Simulation summary

According to PET-OMat-S (machine-learned potential), baddeleyite-type TiO2 (P21/c) (-0.8% biaxial strain in the (001) plane) has a strain energy of 1.489 meV per atom and an avg. in-plane stress (+ = tension) of -3.035 GPa. According to Stillinger-Weber (force field), ordered Hg$_{0.25}$Zn$_{0.75}$S (P3m1) has an elastic constant C$_{44}$ of 21.20 GPa, a Hill-averaged Poisson ratio of 0.361, a polycrystalline longitudinal sound velocity of 4.742 km/s, a speed of sound (shear waves, polycrystal) of 2.208 km/s and a Debye temperature Θ$_D$ from the average sound velocity of 268.1 K. At the PET-OMAD-S (machine-learned potential) level, NbMo$_3$N$_4$ (C2/m) shows a formation energy per atom of -0.77 eV/atom. According to MS2, ordered Ga$_{0.5}$Al$_{0.5}$P$_{0.5}$Sb$_{0.5}$ (Pmm2) has an atomic volume of 24.3 Å³/atom. At the GLLB-SC level, CaGe$_6$N$_8$ (Imm2) shows a computed energy gap of 4.89 eV. According to HSE03, BaCd2P2 (P-3m1) has a computed energy gap of 1.34 eV. In the lab, BaCd2P2 (P-3m1) shows a band gap of 1.46 eV (powder, photoluminescence). At the PBE level, ordered PtNi$_3$Ge$_{0.5}$Si$_{3.5}$ (Pm) shows a unit cell dimension a of 5.319 Å, a unit-cell parameter b of 3.434 Å, a lattice parameter c of 11.59 Å, a ρ$_{calc}$ of 7.938 g/cm³, a ⟨d$_{NN}$⟩ of 2.327 Å and a conventional unit cell angle β of 90.28 deg. At the RPBE level, cubic perovskite RbMnF$_3$ (Pm$\bar{3}$m) (in the RbVF$_3$ lattice) shows a total magnetic moment per atom of 0.00 μ_B/atom. According to rev-vdW-DF2, Al$_2$S$_3$ (Cc) (in the Ga$_2$S$_3$ lattice) has a directionally averaged hole effective mass (harmonic mean) of 1.438 m_0. At the SevenNet-l3i5 (machine-learned potential) level, SmAlGe (I4$_1$md) shows a formation energy per atom of -0.68 eV/atom. At the PBEsol level, AgPd$_2$AuSn$_2$ (P3m1) shows a unit cell dimension a of 4.594 Å, a lattice parameter c of 5.771 Å, a ρ$_{calc}$ of 11.89 g/cm³ and a ⟨d$_{NN}$⟩ of 2.783 Å. According to LDA, GeTeO$_4$ (Cmmm) has a directionally averaged hole effective mass (harmonic mean) of 0.554 m_0. At the PBEsol level, RbAlO2 (Fd-3m) shows a bulk modulus B$_0$ of 96 GPa. At the PBE+D3(BJ) level, ordered NbS$_{1.25}$Se$_{0.75}$ (P3m1) ((0001) in-plane biaxial strain of +2%) (remark: doubtful) shows a DOS within ~0.4 eV of E$_F$ of 0.707 states/eV per atom. At the PBE level, rutile SnO$_2$ ((001) in-plane biaxial strain of +0.5%) shows an ε$_⊥$ (normal to the (001) plane) of -0.339 %. According to LDA, Ag3In5Sn3Sb (Amm2) has an atomic volume of 25.1 Å³/atom.